Calculated properties

compound & space group & case & theory & remark & result & measured \\
\hline
WAsO₄ & I4₁/a & - & PBEsol & - & a 5.030 Å; c-axis lattice parameter 10.54 Å; density ρ 8.041 g/cm^3; average nearest-neighbour interatomic distance 1.926 Å & - \\
Ti2TaVSi4 & Pmmm & - & RPBE & - & average DOS within approximately ±0.2 eV of the Fermi level 0.569 states/eV per atom & - \\
ZrNbRu2Si2 & Pm & - & r2SCAN & - & a 6.553 Å; length of lattice vector b 3.754 Å; c-axis lattice parameter 11.19 Å; density ρ 8.011 g/cm^3; average nearest-neighbour interatomic distance 2.539 Å; β angle of the conventional unit cell 90.40 deg & - \\
Na₃Ca₃NiAs₄ & P6₃mc & - & PBE & - & cell volume per atom 24 A^3/atom & - \\
NaAg₂PS₄ & P-42₁m & - & HSE06@PBE & - & computed bandgap 2.6 eV & - \\
PtNiGeSi & Pmn2₁ & uniaxial [010] strain of +3% & PBEsol & - & average DOS within approximately ±0.2 eV of the Fermi level 0.300 states/eV per atom; E_strained − E_unstrained 3.872 meV atom⁻¹; uniaxial normal stress (compression negative) 3.274 GPa & - \\
MgO & Fm-3m & +4.5% biaxial strain in the (111) plane, other dimensions held & PBE & - & static dielectric constant ε0 16 & unstrained MgO (Fm-3m): static permittivity = 9.8 (at 10 GHz) \\
ordered W₀.₅Mo₀.₅Se₂ & - & 2D sheet & PBE & - & conduction band minimum below the vacuum level 3.7 eV & - \\
Hf3ZrS6Se2 & Cm & +2.4% biaxial strain in the (100) plane, other dimensions held & PBE+D3(BJ) & - & E_strained − E_unstrained 11.61 meV atom⁻¹; average in-plane normal stress (+ tensile, − compressive) 3.484 GPa & - \\
ordered Ge₀.₁₂₅Si₀.₈₇₅ & Amm2 & uniaxial [001] strain of +0.5% & Tersoff (force field) & without LO-TO splitting & maximum zone-center phonon frequency (no LO-TO splitting) 527 cm^-1 & - \\
Ti₃Ta₂NbC₆ & P3m1 & +0.8% (0001) biaxial strain & PBEsol & - & εzz (z normal to the (0001) plane) -0.506 % & - \\
Sb₂B₃N₅ & R3m & uniaxial [0001] strain of +1% & LAK & - & average DOS within approximately ±0.2 eV of the Fermi level 0.280 states/eV per atom & - \\
ordered VW₀.₅Mo₀.₅S₄ & P-6m2 & -3% (0001) biaxial strain & PBE+D3(BJ) & - & εzz (z normal to the (0001) plane) 1.093 % & - \\
tetragonal perovskite BaTiO₃ & - & +1.5% (001) biaxial strain & PET-OMAD-S (machine-learned potential) & - & cell volume per atom 13 A^3/atom & unstrained BaTiO3 (P4mm): volume = 12.85 Å³/atom (diffraction) \\
Au & Fm-3m & - & SCAN & - & cell volume per atom 17 A^3/atom & volume = 16.88 Å³/atom (293 K, diffraction) \\
In2PSb & R3m & +2% biaxial strain in the (0001) plane & PBE & - & a 4.538 Å; c-axis lattice parameter 21.68 Å; density ρ 4.926 g/cm^3; average nearest-neighbour interatomic distance 2.677 Å; d_min(Sb–first shell) 2.822 Å; maximum distance from Sb to its first-shell neighbors 2.869 Å & - \\
NaAlSi & P4/nmm & - & r2SCAN & - & average DOS within approximately ±0.2 eV of the Fermi level 0.096 states/eV per atom & - \\
ordered SnZr₀.₅Ti₀.₅O₃ & Pmm2 & - & optB88-vdW & doubtful & conduction-band effective mass 1.35 mₑ & - \\
LiBe₂SiGe & P4/nmm & -0.5% (001) biaxial strain & MACE-MPA-0 (machine-learned potential) & - & E_strained − E_unstrained 0.259 meV atom⁻¹; average in-plane normal stress (+ tensile, − compressive) -0.582 GPa & - \\
PtZnGe₂ & P-3m1 & using the PtZnSn₂ cell parameters & PBE & - & density of states at the Fermi energy 0.511 states/eV per atom; mean Fermi speed 6.171 10⁵ m/s & - \\
CoNiSi4 & R-3m & +3% biaxial strain in the (0001) plane & GFN1-xTB (tight binding) & - & E_strained − E_unstrained 15.54 meV atom⁻¹; average in-plane normal stress (+ tensile, − compressive) 5.558 GPa & - \\
GaS & Fm-3m & - & PET-MAD-S 1.6 (machine-learned potential) & doubtful: it includes the strain energy of another functional's geometry & ΔEf -0.5 eV/atom & GaS (P63/mmc): formation enthalpy = -209.2 kJ/mol (298.15 K) \\
potarite (PdHg) & P4/mmm & +4.5% biaxial strain in the (001) plane & PBE & - & lowest ω_opt(Γ) (< 0 if imaginary) 124.3 cm^-1 & - \\
NbZrSi2O8 & I-4m2 & - & PBE & - & ΔEf -2.8 eV/atom & - \\